crystal  symmetry  system  method  remark  result  experimental value
pyrite-type osmium disulfide  -  -  DFT (PBEsol)  -  cell volume per atom 14.7 Å^3/atom  volume 14.79 Å³/atom (diffraction)
β-chromium phosphate  -  biaxial ε∥ = -1.5%, (001) plane  DFT (PBEsol)  not the ground state  electron effective mass m* 1.25 mₑ  -
SnHfO3  Pm-3m  -  DFT (PBEsol)  -  elastic modulus C44 63.99 GPa; ν_VRH 0.294; speed of sound (longitudinal, polycrystalline) 5.953 km/s; speed of sound (shear waves, polycrystal) 3.218 km/s; Debye temperature from elastic wave velocities 445.4 K  -
tetragonal CrLaMgO4  P4/nmm, No. 129  -  PBE+U  -  a-axis lattice constant 4.071 Å; lattice constant c 10.27 Å  -
monoclinic MnPdCo2  P21/m, No. 11  -  r2SCAN meta-GGA  -  electronic DOS in a window of about ±0.2 eV centered on the Fermi energy 0.838 states/eV per atom; spin polarisation of the electronic states near the Fermi level -52.83 %; largest single-site spin moment (m_max) 3.097 μB  -
orthorhombic Al3PAs2  Imm2, No. 44  -1% uniaxial strain parallel to [010]  PBE+D3  -  mh* (harmonic average over directions) 0.275 mₑ  -
SnAlS2F  P4/mmm  -  PET-MAD-S 1.6 (machine-learned potential)  -  wavenumber of the lowest-lying optical phonon at the Brillouin zone centre (negative if imaginary) -125.9 cm^-1  -
orthorhombic AlGaInP3  Imm2, No. 44  -  DFT (PBE)  -  computed lowest direct bandgap 1.358 eV  -
tetragonal TaRhBa3O7  I4mm, No. 107  -  MACE-MPA-0 (machine-learned potential)  -  elastic modulus C44 35.21 GPa  -
monoclinic Ti3PdGe2Si2  Pm, No. 6  -  SevenNet-0 (machine-learned potential)  doubtful: it relaxed to a cell whose proportions differ from the given one's by over 8%; without LO-TO splitting  ω_max(Γ) 363 cm^-1  -
alpha-lead(II) oxide  P4/nmm, No. 129  -  DFT-LDA  -  cell volume per atom 19.0 Å^3/atom  volume 19.84 Å³/atom (diffraction)
hexagonal ZnTe (zinc telluride)  P6422, No. 181  biaxial ε∥ = +1.5%, (0001) plane  MACE-MPA-0 (machine-learned potential)  without LO-TO splitting  ω_max(Γ) 176 cm^-1  unstrained ZnTe (zinc blende, F-43m): highest zone-centre phonon 177 cm⁻¹ (single crystal, 300 K, off-resonance Raman)